1. orthorhombic HgCd2Te2S (space group Cmc21), (010)-oriented surface: r²SCAN+rVV10 surface energy 0.32 J/m2
2. ZrSn2Se4 (space group Pbam): HSE06 hybrid DFT computed least direct gap 1.06 eV, computed band gap with spin-orbit coupling 0.99 eV
3. orthorhombic Sb4Se3S3 (space group Pmc21): HSE06, with r²SCAN's spin-orbit correction computed band gap in the cell 1.42 eV [experiment: Sb4Se3S3 (alloy, Pnma): band gap 1.33 eV (nanostructure, optical absorption)]
4. Fe4Ni (space group R-3m): r2SCAN meta-GGA bulk modulus 179 GPa [experiment: Fe0.8Ni0.2 (alloy, ε (hcp), P63/mmc): bulk modulus 171.8 GPa (high-pressure phase, extrapolated to zero pressure, diamond-anvil XRD)]
5. tetragonal V4Mo3Al (space group P4/mmm): r²SCAN+DMFT at 600 K with a fixed double counting, paramagnetic paramagnet's gap by DMFT 0.0 eV, mass enhancement by DMFT 1.20, electronic heat capacity coefficient γ by DMFT, per formula unit 12.2 mJ/(mol K²), largest instantaneous local moment along one axis by DMFT 1.81 μB, paramagnet's largest lasting local moment along one axis by DMFT 0.10 μB
6. hexagonal Nb2Mn3Ni (space group P63/mmc): PBEsol+DMFT at 600 K with a fixed double counting, paramagnetic paramagnet's gap by DMFT 0.0 eV, mass enhancement by DMFT 1.89, electronic heat capacity coefficient γ by DMFT, per formula unit 26.5 mJ/(mol K²), largest instantaneous local moment along one axis by DMFT 2.40 μB, paramagnet's largest lasting local moment along one axis by DMFT 1.16 μB
7. tetragonal Ca2Sb (space group I4/mmm): r2SCAN meta-GGA magnetic moment 0.00 μB/atom
8. orthorhombic Sr3Ni7N4 (space group Immm): r2SCAN meta-GGA bulk modulus 108 GPa
9. orthorhombic MnCo3Ga2 (space group Cmmm): r²SCAN+DMFT at 600 K with a fixed double counting, paramagnetic paramagnet's gap by DMFT 0.0 eV, largest instantaneous local moment along one axis by DMFT 3.59 μB, lasting local moment by DMFT 3.40 μB
10. lacroixite (NaAl(PO4)F): diffusion Monte Carlo on cohesion (with LDA's fixed nodes, against r²SCAN+rVV10) correction by diffusion Monte Carlo to the cohesive energy -0.08 eV per atom
11. trigonal ThMg2Si2 (space group P-3m1): r2SCAN meta-GGA magnetic moment 0.00 μB/atom
12. cubic FeNi7 (space group Fm-3m): PBEsol+DMFT at 600 K with a fixed double counting magnetic ions' share of the states at the poorer edge of the gap by DMFT, taken as 0 if there is no gap or a wide band sets it 0.00 %, mean lasting moment of the Fe atoms by DMFT 2.65 μB
13. MgZnSe2 (space group I-42d): r2SCAN meta-GGA volume 24.5 Å³/atom
14. monoclinic Ni4GeB (space group P21/m), (100)-oriented surface, non-spin-polarized: r2SCAN meta-GGA surface energy 1.71 J/m2
15. scheelite-type calcium molybdate (space group I41/a): r²SCAN+U density 4.27 g/cm³, energy above competing phases -185 meV/atom [experiment: density 4.23 g/cm³ (powellite)]
16. orthorhombic Ga2Te2Se (space group Imm2): r²SCAN+rVV10 density 5.36 g/cm³, energy above competing phases 17 meV/atom, cohesive energy 3.23 eV/atom